Computed values

Formula  Symmetry  System  Method  Calculated smallest valence-to-conduction band gap at the same k-point [eV]  experiment
CdAs(010) surface  No. 61  11.7 Å film  PBEsol+D3(BJ)  0.527  -
YZnAsO(100) surface  No. 129  7.9 Å film  PBE  0.948  bulk YZnAsO (P4/nmm): band gap = 1.9 eV (optical)
AlVC2  No. 186  -  revPBE  0.818  -
TiO2-II(100) surface  -  4.6 Å film  HSE03  4.352  bulk TiO2 (anatase, I41/amd): smallest direct gap = 3.5 eV